First-principles data

Task: estimate the MS2 result for TaPd2Al (space group P4/mmm) (remark: doubtful: it includes the strain energy of another functional's geometry).
Answer: formation energy -0.59 eV/atom

Q: What does RPA@r²SCAN give for HfTi2InC (space group P4/mmm)?
A: The formation energy is -0.55 eV/atom.

Q: What does BEEF-vdW give for LaCuGa2Al (space group Imm2)?
A: The formation energy is -0.53 eV/atom.

Task: estimate the HSE06 result for LaAlF6 (space group Fm-3m) (remark: doubtful: it includes the strain energy of another functional's geometry).
Answer: formation energy -4.03 eV/atom

Q: What does HSE06 give for Na3RbAg2Bi2 (space group Pm)?
A: The formation energy is -0.32 eV/atom.

Task: estimate the r²SCAN+D3(BJ) result for Bi3S3O2 (space group I4/mmm).
Answer: formation energy -0.87 eV/atom

Task: estimate the MACE-MPA-0 (machine-learned potential) result for discandium carbide (space group R-3m).
Answer: formation energy -0.50 eV/atom

Q: What does r²SCAN+rVV10 give for 1T-MoTe2 (space group P-3m1)?
A: The formation energy is -0.12 eV/atom.
In the lab, MoTe2 (P21/m) shows a formation enthalpy of -84 kJ/mol (powder, 298.15 K, quoted from O'Hare and Hope).

Task: estimate the PBEsol result for Mo2Co (space group I4/mcm).
Answer: formation energy 0.00 eV/atom

Q: What does RPA@r²SCAN give for TaNbCN (space group R3m)?
A: The formation energy is -0.90 eV/atom.

Q: What does RPA@r²SCAN give for SrZrN2 (space group R-3m)?
A: The formation energy is -1.47 eV/atom.

Q: What does PBEsol give for Rb2NaInI2Cl2 (space group P2/m)?
A: The formation energy is -1.42 eV/atom.

Task: estimate the HSE06 result for TiTa2W3 (space group Amm2) (remark: doubtful: it includes the strain energy of another functional's geometry).
Answer: formation energy -0.02 eV/atom

Task: estimate the PBEsol result for Zr2HfTi3O2 (space group Imm2).
Answer: formation energy -1.49 eV/atom

Q: What does LDA give for TiNiP (space group P63/mmc)?
A: The formation energy is -1.03 eV/atom.

Task: estimate the OFR2 result for MoPt (space group Amm2).
Answer: formation energy -0.28 eV/atom